Relaxed structures from a DFT study of Pt on Sr's site in SrBi2Ta2O9 (Cmc21)

They can include metastable forms and reference structures, such as a clean host or a free molecule. Learned potentials proposed many of the starting structures, and made any amorphous part.

A periodic cell (Bi36O162PtSr17Ta36, charge +2), relaxed in r2SCAN:
252
Lattice="12.5713 8.3291 0 12.5713 -8.3291 0 0 0 -16.6749" pbc="T T T"
Bi 5.081 1.534 -16.377
Bi 7.539 -1.231 -16.303
Bi 17.623 -1.206 -16.285
Bi 20.123 1.576 -16.328
Bi 7.538 4.325 -16.324
Bi 17.62 4.317 -16.296
Pt 13.076 -6.951 -16.128
O 2.198 0.369 -15.748
O 11.255 -5.814 -15.647
O 14.733 -2.742 -15.537
O 14.68 2.886 -15.537
O 10.556 -2.907 -15.357
O 10.83 -0.023 -15.427
O 22.765 -0.035 -15.382
O 14.34 0.05 -15.368
O 10.497 2.795 -15.446
O 10.942 5.595 -15.445
O 14.234 5.707 -15.381
O 14.153 -5.468 -15.276
O 6.311 -2.693 -15.1
O 18.851 -2.698 -15.095
O 6.288 0.069 -15.094
O 18.899 0.083 -15.073
O 6.309 2.86 -15.114
O 18.845 2.866 -15.108
O 12.647 -7.382 -14.239
O 12.61 -1.592 -14.088
O 8.629 -1.092 -14.107
O 16.553 -1.05 -14.07
O 21.267 1.915 -14.147
O 12.593 3.942 -14.066
O 8.647 4.566 -14.143
O 16.514 4.571 -14.139
Ta 10.474 -1.395 -13.996
Ta 14.699 -1.372 -13.978
Sr 12.576 1.381 -13.986
Ta 23.039 1.386 -14.043
O 4.051 1.745 -13.987
Ta 10.479 4.185 -14.014
Ta 14.675 4.17 -13.997
Sr 12.576 -4.075 -13.94
Ta 2.264 1.401 -13.865
Sr 12.561 6.85 -13.937
Bi 7.548 -4.302 -13.534
Bi 17.661 -4.288 -13.52
Bi 5.05 -1.562 -13.519
Bi 20.121 -1.54 -13.535
Bi 7.533 1.225 -13.523
Bi 17.613 1.222 -13.509
O 14.678 -2.913 -12.767
O 2.186 -0.169 -12.825
O 14.712 2.681 -12.758
O 10.969 -5.57 -12.719
O 23.126 0.012 -12.692
O 10.475 2.748 -12.69
O 14.27 -5.686 -12.56
O 10.527 -2.798 -12.64
O 14.318 -0.086 -12.582
O 10.868 -0.034 -12.64
O 10.865 5.526 -12.626
O 14.299 5.467 -12.578
O 6.307 -2.855 -12.303
O 18.867 -2.847 -12.318
O 6.276 -0.076 -12.312
O 18.891 -0.076 -12.31
O 6.346 2.713 -12.316
O 18.859 2.694 -12.339
O 8.667 -4.571 -11.368
O 16.526 -4.553 -11.333
O 12.609 -3.933 -11.27
O 3.964 -1.772 -11.29
O 21.213 -1.713 -11.337
O 8.63 1.016 -11.32
O 16.539 1.023 -11.309
O 12.593 1.612 -11.31
O 12.607 7.181 -11.304
Ta 10.499 -4.181 -11.217
Ta 14.69 -4.147 -11.18
Sr 12.573 -1.383 -11.187
Ta 10.474 1.376 -11.226
Ta 14.689 1.383 -11.201
Sr 12.568 4.138 -11.192
Ta 10.485 6.928 -11.211
Ta 14.684 6.899 -11.185
Sr 12.558 -6.959 -11.129
Bi 7.54 -1.205 -10.731
Bi 17.61 -1.197 -10.731
Bi 5.049 1.58 -10.733
Bi 20.11 1.567 -10.747
Bi 7.553 4.342 -10.721
Bi 17.604 4.351 -10.73
O 14.729 -2.657 -9.973
O 2.127 0.131 -10.015
O 14.693 2.885 -9.965
O 10.887 -5.543 -9.866
O 10.471 -2.761 -9.885
O 10.877 0.028 -9.851
O 23.062 0.057 -9.919
O 10.488 2.82 -9.909
O 14.295 -5.467 -9.79
O 14.296 0.079 -9.801
O 10.88 5.596 -9.847
O 14.285 5.63 -9.79
O 6.303 -2.677 -9.526
O 18.846 -2.678 -9.539
O 6.279 0.102 -9.528
O 18.879 0.103 -9.534
O 6.318 2.881 -9.529
O 18.85 2.874 -9.545
O 12.589 -7.177 -8.497
O 12.591 -1.622 -8.514
O 8.63 -1.003 -8.524
O 16.532 -1.001 -8.515
O 3.965 1.766 -8.533
O 21.193 1.771 -8.541
O 12.584 3.925 -8.506
O 8.635 4.544 -8.543
O 16.524 4.553 -8.521
Ta 10.462 -6.929 -8.437
Sr 12.571 -4.153 -8.402
Ta 10.478 -1.367 -8.428
Ta 14.685 -1.373 -8.412
Ta 2.115 1.396 -8.434
Sr 12.568 1.395 -8.414
Ta 10.481 4.174 -8.426
Ta 14.677 4.172 -8.413
Sr 12.567 6.951 -8.393
Bi 7.534 -4.34 -7.954
Bi 5.019 -1.56 -7.955
Bi 20.116 -1.566 -7.956
Bi 17.613 1.212 -7.955
Bi 17.593 -4.34 -7.948
Bi 7.54 1.209 -7.95
O 14.699 -2.89 -7.193
O 2.136 -0.133 -7.224
O 14.696 2.669 -7.174
O 10.863 -5.566 -7.088
O 10.491 -2.796 -7.102
O 23.031 -0.06 -7.149
O 10.881 -0.018 -7.058
O 10.465 2.732 -7.112
O 10.886 5.515 -7.063
O 14.3 -5.649 -7.001
O 14.277 -0.069 -7.01
O 14.279 5.474 -7.012
O 18.855 -2.891 -6.76
O 18.872 -0.105 -6.762
O 6.294 -2.864 -6.748
O 6.263 -0.083 -6.746
O 6.282 2.669 -6.744
O 18.83 2.702 -6.747
O 8.611 -4.523 -5.755
O 21.19 -1.807 -5.771
Sr 12.556 -6.948 -5.65
O 16.524 -4.568 -5.737
Ta 10.46 -4.192 -5.657
O 12.591 -3.94 -5.723
O 3.954 -1.778 -5.738
Ta 23.03 -1.397 -5.654
O 8.629 0.996 -5.724
O 16.52 0.998 -5.727
Ta 14.678 1.377 -5.651
O 12.581 1.638 -5.692
O 12.577 7.184 -5.716
Ta 14.667 -4.191 -5.635
Ta 2.108 -1.385 -5.649
Sr 12.559 -1.411 -5.641
Ta 10.475 1.384 -5.631
Sr 12.564 4.167 -5.626
Bi 7.543 -1.199 -5.189
Bi 17.608 -1.204 -5.185
Bi 5.01 1.582 -5.189
Bi 7.535 4.345 -5.176
Bi 17.614 4.339 -5.206
Bi 20.143 1.565 -5.143
O 14.695 -2.642 -4.445
O 22.979 0.049 -4.385
O 2.138 0.153 -4.449
O 14.722 2.893 -4.394
O 10.86 -5.543 -4.335
O 10.485 -2.76 -4.306
O 10.882 0.011 -4.275
O 10.458 2.823 -4.309
O 10.869 5.588 -4.275
O 14.286 -5.427 -4.153
O 14.272 0.071 -4.229
O 14.284 5.649 -4.225
O 6.312 -2.698 -3.97
O 18.848 -2.685 -3.987
O 6.255 0.073 -3.967
O 18.874 0.101 -3.979
O 6.277 2.851 -3.964
O 18.861 2.895 -3.973
O 12.538 -7.211 -3.073
O 8.621 -1.011 -2.979
O 16.527 -1.002 -2.962
O 21.194 1.798 -3.027
O 12.588 3.93 -2.96
Ta 10.488 -6.936 -2.86
Sr 12.521 -4.157 -2.897
O 12.584 -1.642 -2.897
Ta 10.462 -1.379 -2.871
Ta 14.679 -1.375 -2.906
Ta 14.665 4.172 -2.888
O 8.647 4.57 -2.906
O 16.498 4.592 -2.893
Sr 12.545 6.975 -2.881
Ta 14.6 -6.979 -2.836
Sr 12.563 1.397 -2.847
O 3.854 1.842 -2.845
Ta 10.493 4.213 -2.845
Bi 17.55 -4.356 -2.404
Bi 7.543 -4.343 -2.439
Bi 5.061 -1.564 -2.443
Bi 20.098 -1.578 -2.403
Bi 7.542 1.224 -2.429
Bi 17.601 1.203 -2.392
O 2.162 -0.266 -1.789
O 14.738 -3.019 -1.732
O 10.843 -5.515 -1.622
O 22.92 -0.082 -1.62
O 14.662 2.678 -1.622
O 10.43 -2.803 -1.497
O 14.32 -0.113 -1.452
O 10.858 -0.016 -1.515
O 10.515 2.762 -1.53
O 10.985 5.571 -1.474
O 14.176 5.499 -1.416
O 14.021 -5.972 -1.172
O 18.814 -2.863 -1.183
O 6.315 -2.847 -1.191
O 6.274 -0.061 -1.2
O 18.877 -0.081 -1.194
O 6.299 2.689 -1.217
O 18.866 2.703 -1.203
O 16.434 -4.684 -0.269
Ta 14.622 -4.14 -0.155
O 12.616 -3.847 -0.246
O 21.186 -1.806 -0.216
O 8.61 1.045 -0.211
O 16.548 1.04 -0.199
Ta 14.697 6.91 -0.168
O 8.718 -4.645 -0.061
Ta 10.545 -4.228 -0.138
O 3.944 -1.69 -0.102
Sr 12.559 -1.35 -0.081
Ta 22.988 -1.346 -0.09
Ta 10.454 1.365 -0.102
Ta 14.693 1.369 -0.1
O 12.589 1.56 -0.144
Sr 12.561 4.075 -0.07
O 12.555 7.715 -0.029

A periodic cell (Bi36O162PtSr17Ta36, charge +4), relaxed in r2SCAN:
252
Lattice="12.5713 8.3291 0 12.5713 -8.3291 0 0 0 -16.6749" pbc="T T T"
Bi 20.055 1.506 -16.407
Bi 4.907 1.656 -16.353
Bi 7.486 4.273 -16.352
Bi 17.634 4.268 -16.41
Bi 7.462 -1.215 -16.324
Bi 17.61 -1.247 -16.331
Pt 12.057 -6.932 -16.182
O 22.941 0.379 -15.783
O 13.876 -5.806 -15.696
O 10.427 -2.724 -15.563
O 10.499 2.901 -15.551
O 14.816 2.863 -15.479
O 14.179 5.622 -15.495
O 14.609 -2.884 -15.383
O 2.399 -0.029 -15.398
O 14.348 0.012 -15.441
O 10.822 0.06 -15.394
O 10.92 5.708 -15.41
O 10.983 -5.453 -15.313
O 6.326 -2.77 -15.081
O 18.831 -2.723 -15.127
O 18.879 0.031 -15.115
O 6.285 2.813 -15.145
O 18.83 2.828 -15.136
O 5.986 -0.148 -14.995
O 12.486 -7.357 -14.302
O 3.857 1.942 -14.186
Ta 14.647 -6.907 -14.092
O 12.559 -1.568 -14.108
O 16.537 -1.076 -14.133
O 8.591 -1.03 -14.106
O 12.642 3.94 -14.115
O 8.638 4.543 -14.132
O 16.49 4.941 -14.121
Sr 12.563 -4.047 -13.978
Ta 10.438 -1.358 -14.009
Ta 14.681 -1.384 -14.02
Sr 12.575 1.38 -14.018
O 21.105 1.711 -13.981
Ta 10.462 4.195 -14.035
Ta 14.636 4.233 -14.041
Sr 12.583 6.89 -13.996
Ta 22.911 1.402 -13.892
Bi 20.076 -1.581 -13.57
Bi 7.57 -4.422 -13.514
Bi 17.596 -4.331 -13.527
Bi 5.227 -1.687 -13.528
Bi 7.52 1.191 -13.463
Bi 17.609 1.173 -13.53
O 14.179 -5.523 -12.765
O 10.472 -2.898 -12.794
O 23.041 -0.154 -12.835
O 10.5 2.72 -12.787
O 14.645 -2.768 -12.654
O 14.304 -0.002 -12.672
O 1.885 0.084 -12.734
O 14.767 2.798 -12.726
O 14.225 5.551 -12.653
O 10.899 -5.67 -12.606
O 10.843 -0.068 -12.62
O 10.901 5.497 -12.617
O 6.362 -2.94 -12.303
O 18.851 -2.877 -12.317
O 6.25 -0.173 -12.341
O 18.879 -0.112 -12.331
O 6.29 2.659 -12.337
O 18.822 2.661 -12.311
O 3.935 -1.53 -11.812
O 8.651 -4.594 -11.382
O 16.488 -4.58 -11.389
O 8.617 1.078 -11.433
O 12.546 -3.914 -11.3
O 21.193 -1.75 -11.302
Ta 2.055 -1.353 -11.287
O 16.543 1.025 -11.344
Ta 14.7 1.392 -11.26
O 12.577 1.634 -11.35
O 12.624 7.182 -11.253
Sr 12.604 -6.938 -11.171
Ta 14.653 -4.169 -11.247
Ta 10.481 -4.136 -11.204
Sr 12.591 -1.363 -11.227
Ta 10.488 1.403 -11.243
Sr 12.605 4.154 -11.207
Ta 10.446 6.899 -11.216
Bi 17.623 -1.234 -10.738
Bi 20.129 1.512 -10.738
Bi 4.998 1.561 -10.7
Bi 17.652 4.224 -10.676
Bi 7.54 4.32 -10.739
Bi 7.581 -1.247 -10.632
O 23.047 0.134 -10.052
O 10.402 -2.651 -10.004
O 2.217 0.078 -9.975
O 10.474 2.887 -9.988
O 14.272 -5.532 -9.899
O 14.681 -2.75 -9.909
O 14.295 0.047 -9.881
O 14.687 2.835 -9.945
O 14.472 5.625 -9.903
O 10.879 -5.462 -9.82
O 10.841 0.096 -9.846
O 10.875 5.638 -9.831
O 6.297 -2.685 -9.554
O 6.295 2.881 -9.553
O 18.858 -2.689 -9.539
O 6.283 0.106 -9.546
O 18.886 0.077 -9.542
O 18.87 2.842 -9.546
O 12.606 -7.194 -8.556
O 12.55 -1.604 -8.564
O 8.625 -1.01 -8.56
O 3.973 1.803 -8.57
O 12.608 3.981 -8.579
Ta 10.491 -6.93 -8.465
Ta 14.688 -1.352 -8.456
O 16.533 -1.007 -8.537
Ta 2.123 1.406 -8.464
O 21.209 1.748 -8.55
O 8.644 4.546 -8.543
O 16.585 4.45 -8.515
Sr 12.604 -4.14 -8.432
Ta 10.498 -1.365 -8.433
Sr 12.6 1.423 -8.448
Ta 10.489 4.184 -8.444
Ta 14.716 4.176 -8.45
Sr 12.614 6.934 -8.429
Bi 17.62 -4.319 -7.962
Bi 20.145 -1.558 -7.973
Bi 7.608 -4.359 -7.902
Bi 5.043 -1.58 -7.911
Bi 7.535 1.235 -7.948
Bi 17.617 1.203 -7.948
O 23.063 -0.124 -7.253
O 10.46 -2.877 -7.223
O 2.145 -0.055 -7.183
O 10.512 2.689 -7.199
O 14.305 -5.558 -7.115
O 14.652 -2.781 -7.127
O 14.267 -0.009 -7.091
O 14.67 2.736 -7.142
O 14.31 5.525 -7.101
O 10.886 -5.641 -7.043
O 10.877 -0.054 -7.043
O 10.895 5.485 -7.047
O 18.871 -2.853 -6.759
O 6.283 -0.104 -6.769
O 18.907 -0.085 -6.76
O 6.324 2.713 -6.761
O 6.333 -2.892 -6.743
O 18.884 2.659 -6.748
O 8.651 -4.57 -5.795
O 16.549 -4.502 -5.763
O 12.563 -3.924 -5.752
O 3.984 -1.795 -5.787
O 21.215 -1.768 -5.775
O 8.642 1.028 -5.77
O 16.528 0.998 -5.777
Sr 12.607 -6.948 -5.676
Ta 10.515 -4.18 -5.662
Ta 14.699 -4.177 -5.678
Ta 2.132 -1.383 -5.675
Sr 12.604 -1.393 -5.66
Ta 10.487 1.393 -5.674
Ta 14.68 1.394 -5.656
O 12.582 1.638 -5.703
Sr 12.607 4.176 -5.656
Ta 10.489 6.948 -5.681
O 12.602 7.182 -5.739
Bi 7.548 -1.192 -5.174
Bi 17.623 -1.209 -5.218
Bi 5.006 1.571 -5.16
Bi 20.153 1.552 -5.2
Bi 7.555 4.343 -5.229
Bi 17.639 4.337 -5.173
O 10.464 -2.637 -4.464
O 23.021 0.159 -4.48
O 14.286 -5.533 -4.368
O 2.186 0.062 -4.411
O 10.437 2.9 -4.413
O 14.668 -2.753 -4.321
O 14.285 0.019 -4.301
O 10.881 0.077 -4.258
O 14.718 2.832 -4.337
O 14.309 5.593 -4.305
O 10.879 5.655 -4.257
O 10.871 -5.421 -4.191
O 6.315 -2.678 -3.981
O 18.847 -2.704 -3.986
O 6.278 0.122 -3.985
O 18.906 0.066 -3.991
O 18.899 2.849 -3.983
O 6.295 2.908 -3.997
O 12.615 -7.201 -3.096
O 3.959 1.828 -3.056
O 8.631 -0.988 -2.961
O 16.543 -0.992 -2.998
O 12.574 3.94 -2.986
Ta 10.562 -6.971 -2.869
Ta 14.667 -6.916 -2.888
Sr 12.627 -4.138 -2.927
O 12.58 -1.62 -2.907
Ta 10.477 -1.357 -2.927
Ta 14.695 -1.358 -2.892
Sr 12.601 1.409 -2.865
O 21.304 1.87 -2.866
Ta 10.497 4.182 -2.916
Ta 14.669 4.226 -2.868
O 8.661 4.603 -2.92
O 16.523 4.582 -2.892
Sr 12.614 6.985 -2.91
Bi 17.609 -4.31 -2.517
Bi 20.111 -1.564 -2.456
Bi 17.599 1.204 -2.46
Bi 7.624 -4.373 -2.43
Bi 5.04 -1.574 -2.414
Bi 7.528 1.224 -2.394
O 10.423 -3.001 -1.757
O 22.976 -0.252 -1.82
O 14.311 -5.49 -1.657
O 2.248 -0.054 -1.641
O 10.498 2.694 -1.634
O 14.642 2.776 -1.555
O 14.747 -2.784 -1.516
O 10.845 -0.082 -1.475
O 14.313 0.005 -1.535
O 10.982 5.515 -1.451
O 14.172 5.59 -1.514
O 11.13 -5.942 -1.218
O 6.342 -2.848 -1.157
O 18.836 -2.839 -1.215
O 6.264 -0.062 -1.191
O 18.888 -0.045 -1.218
O 6.247 2.736 -1.229
O 18.838 2.717 -1.226
O 8.714 -4.664 -0.292
O 12.548 -3.827 -0.265
O 3.961 -1.828 -0.263
O 16.561 1.041 -0.258
Ta 14.584 -4.199 -0.17
Ta 10.52 -4.125 -0.184
O 8.599 1.046 -0.18
Ta 10.453 6.919 -0.204
O 21.207 -1.695 -0.141
Ta 2.174 -1.331 -0.119
Sr 12.603 -1.321 -0.1
Ta 10.455 1.379 -0.12
Ta 14.721 1.391 -0.115
O 12.595 1.591 -0.125
Sr 12.595 4.095 -0.116
O 12.587 7.736 -0.072
O 16.413 -4.678 -0.04

A periodic cell (Bi36O162PtSr17Ta36), relaxed in r2SCAN:
252
Lattice="12.5713 8.3291 0 12.5713 -8.3291 0 0 0 -16.6749" pbc="T T T"
Bi 7.545 -1.198 -16.304
Bi 17.631 -1.212 -16.305
Bi 5.013 1.568 -16.283
Bi 20.136 1.593 -16.304
Bi 7.546 4.323 -16.307
Bi 17.597 4.366 -16.301
O 10.437 -2.705 -15.491
O 14.684 -2.699 -15.523
O 10.481 2.846 -15.521
O 14.713 2.852 -15.517
O 10.919 -5.54 -15.445
O 14.274 -5.468 -15.352
O 2.154 0.024 -15.45
O 10.887 0.045 -15.4
O 23.093 -0.046 -15.417
O 14.308 0.057 -15.399
O 10.908 5.553 -15.401
O 14.291 5.584 -15.403
O 6.307 -2.666 -15.108
O 18.871 -2.683 -15.112
O 6.281 0.103 -15.098
O 18.904 0.083 -15.098
O 6.298 2.872 -15.104
O 18.855 2.891 -15.098
O 12.579 -1.628 -14.087
O 8.643 -0.981 -14.091
O 16.549 -1.022 -14.108
O 3.936 1.79 -14.109
O 21.251 1.785 -14.147
O 12.588 3.904 -14.065
O 8.65 4.536 -14.115
O 16.546 4.557 -14.101
Ta 14.643 -6.919 -14.046
Sr 12.594 -4.151 -13.992
Ta 10.492 -1.351 -13.982
Ta 14.702 -1.39 -14.028
Sr 12.613 1.39 -13.991
Ta 10.493 4.146 -13.989
Ta 14.696 4.19 -14.018
Sr 12.608 6.965 -14.007
O 12.563 -7.184 -13.92
Ta 10.522 -6.936 -13.911
Bi 7.555 -4.332 -13.531
Bi 17.598 -4.346 -13.52
Bi 5.038 -1.555 -13.521
Bi 20.131 -1.572 -13.527
Bi 7.553 1.215 -13.525
Bi 17.632 1.21 -13.528
O 10.471 -2.851 -12.737
O 14.696 -2.853 -12.737
O 2.138 -0.06 -12.713
O 22.97 -0.075 -12.699
O 10.463 2.674 -12.741
O 14.713 2.701 -12.741
O 10.867 -5.58 -12.612
O 14.29 -5.595 -12.605
O 10.906 -0.053 -12.603
O 14.294 -0.057 -12.629
O 10.89 5.5 -12.626
O 14.288 5.507 -12.626
O 6.315 -2.864 -12.333
O 18.86 -2.873 -12.332
O 6.286 -0.088 -12.324
O 18.901 -0.095 -12.329
O 6.306 2.682 -12.329
O 18.872 2.679 -12.335
O 8.637 -4.537 -11.313
O 16.546 -4.54 -11.324
O 12.579 -3.919 -11.293
O 3.969 -1.776 -11.327
O 21.215 -1.807 -11.301
O 8.649 0.994 -11.324
O 16.55 1 -11.335
O 12.593 1.635 -11.306
O 12.578 7.189 -11.315
Sr 12.615 -6.944 -11.193
Ta 14.695 -4.185 -11.24
Ta 10.48 -4.15 -11.207
Ta 2.123 -1.388 -11.247
Sr 12.62 -1.399 -11.21
Ta 10.494 1.375 -11.22
Ta 14.701 1.374 -11.245
Sr 12.616 4.153 -11.215
Ta 10.491 6.907 -11.207
Bi 17.621 -1.212 -10.752
Bi 7.551 4.339 -10.751
Bi 7.553 -1.213 -10.749
Bi 5.044 1.561 -10.748
Bi 20.134 1.565 -10.746
Bi 17.616 4.34 -10.749
O 10.464 -2.672 -9.962
O 14.701 -2.699 -9.961
O 23.049 0.069 -9.95
O 14.71 2.849 -9.964
O 10.473 2.867 -9.975
O 2.126 0.069 -9.946
O 14.283 5.604 -9.851
O 10.888 -5.495 -9.841
O 14.297 -5.5 -9.838
O 10.912 0.065 -9.83
O 14.297 0.052 -9.849
O 10.915 5.599 -9.83
O 6.32 -2.688 -9.552
O 18.855 -2.691 -9.551
O 6.283 0.089 -9.553
O 18.895 0.089 -9.555
O 18.859 2.866 -9.555
O 6.313 2.862 -9.545
O 8.649 -0.985 -8.555
O 16.549 -1.007 -8.56
O 3.976 1.763 -8.552
O 16.546 4.547 -8.567
O 8.653 4.554 -8.553
O 12.593 -7.179 -8.518
Ta 10.49 -6.928 -8.452
O 12.593 -1.632 -8.525
Ta 10.494 -1.353 -8.459
Ta 14.7 -1.378 -8.459
Ta 2.13 1.402 -8.456
O 21.213 1.77 -8.55
O 12.595 3.91 -8.526
Ta 10.496 4.165 -8.462
Ta 14.696 4.186 -8.46
Sr 12.609 -4.151 -8.438
Sr 12.629 1.401 -8.434
Sr 12.616 6.955 -8.434
Bi 7.549 -4.338 -7.979
Bi 17.611 -4.342 -7.964
Bi 5.041 -1.566 -7.968
Bi 20.126 -1.57 -7.976
Bi 7.533 1.22 -7.964
Bi 17.618 1.207 -7.974
O 10.464 -2.852 -7.201
O 14.713 -2.845 -7.179
O 2.131 -0.068 -7.175
O 23.053 -0.082 -7.179
O 10.476 2.679 -7.205
O 14.715 2.705 -7.184
O 10.897 -5.601 -7.069
O 14.301 -5.594 -7.075
O 10.912 -0.059 -7.056
O 14.301 -0.048 -7.072
O 10.915 5.483 -7.062
O 14.298 5.506 -7.073
O 6.317 -2.87 -6.776
O 18.854 -2.87 -6.776
O 6.275 -0.095 -6.773
O 18.894 -0.094 -6.776
O 6.303 2.686 -6.759
O 18.857 2.684 -6.781
O 8.649 -4.546 -5.779
O 16.544 -4.537 -5.768
O 12.589 -3.904 -5.762
O 3.976 -1.773 -5.781
O 21.223 -1.806 -5.795
O 8.65 0.998 -5.778
O 16.554 1.005 -5.783
O 12.6 1.634 -5.753
Sr 12.629 -6.955 -5.7
Ta 14.694 -4.18 -5.671
Ta 10.489 -4.145 -5.712
Ta 2.132 -1.387 -5.663
Sr 12.627 -1.389 -5.657
Ta 10.495 1.373 -5.703
Ta 14.705 1.376 -5.675
Sr 12.628 4.151 -5.657
Ta 10.498 6.891 -5.703
O 12.593 7.181 -5.742
Bi 7.53 -1.208 -5.187
Bi 17.618 -1.214 -5.191
Bi 5.001 1.568 -5.154
Bi 20.12 1.564 -5.21
Bi 7.529 4.325 -5.189
Bi 17.613 4.342 -5.185
O 10.48 -2.696 -4.405
O 14.7 -2.703 -4.396
O 2.152 0.076 -4.407
O 23.005 0.069 -4.426
O 14.719 2.848 -4.406
O 10.47 2.863 -4.437
O 10.913 -5.495 -4.32
O 14.283 -5.5 -4.305
O 10.912 0.069 -4.291
O 14.306 0.05 -4.289
O 10.902 5.614 -4.275
O 14.3 5.599 -4.289
O 6.308 -2.683 -3.987
O 18.854 -2.684 -3.996
O 6.268 0.101 -3.987
O 18.895 0.094 -4.002
O 6.288 2.868 -3.973
O 18.862 2.866 -4.002
O 12.587 -7.2 -3.084
Ta 10.523 -6.915 -3.035
O 12.59 -1.616 -2.967
O 8.646 -0.97 -3.014
O 16.554 -1.018 -2.996
O 3.926 1.789 -3.002
O 21.248 1.783 -3.021
O 12.594 3.903 -2.989
O 8.651 4.535 -2.996
O 16.553 4.537 -2.999
Sr 12.621 -4.129 -2.897
Ta 14.707 -1.385 -2.883
Ta 10.495 -1.332 -2.929
Sr 12.624 1.391 -2.874
Ta 10.494 4.138 -2.934
Ta 14.701 4.182 -2.891
Sr 12.628 6.952 -2.873
Ta 14.631 -6.921 -2.849
Bi 17.571 -4.351 -2.384
Bi 7.55 -4.326 -2.417
Bi 5.011 -1.567 -2.38
Bi 20.126 -1.582 -2.409
Bi 7.528 1.22 -2.407
Bi 17.634 1.212 -2.417
O 2.159 -0.116 -1.657
O 10.923 -5.528 -1.591
O 10.442 -2.824 -1.636
O 14.691 -2.838 -1.61
O 23.086 -0.089 -1.64
O 10.484 2.683 -1.64
O 14.707 2.696 -1.62
O 14.265 -5.56 -1.546
O 10.895 -0.053 -1.507
O 14.313 -0.042 -1.509
O 10.912 5.46 -1.517
O 14.303 5.479 -1.516
O 6.315 -2.86 -1.206
O 18.857 -2.877 -1.206
O 6.273 -0.094 -1.205
O 18.898 -0.1 -1.221
O 6.284 2.682 -1.197
O 18.859 2.695 -1.232
Pt 10.774 -6.981 -0.197
O 16.491 -4.573 -0.217
O 8.664 -4.529 -0.23
O 12.553 -3.841 -0.185
O 3.938 -1.792 -0.229
O 21.262 -1.796 -0.245
O 8.641 1.01 -0.215
O 16.561 1.009 -0.207
O 12.599 1.612 -0.183
O 12.601 7.063 -0.203
Ta 14.624 -4.232 -0.11
Ta 10.499 -4.057 -0.145
Ta 2.074 -1.355 -0.114
Sr 12.628 -1.35 -0.094
Ta 10.49 1.375 -0.117
Ta 14.716 1.377 -0.116
Sr 12.641 4.123 -0.098
Ta 10.56 6.791 -0.132
